Simulation summary

α-germanium telluride was studied in MS2, where its bulk elastic modulus equals 44 GPa. Experiment gives it a bulk modulus of 38.7 GPa (rhombohedral, ceramic, 300 K, derived from ultrasonic sound velocities).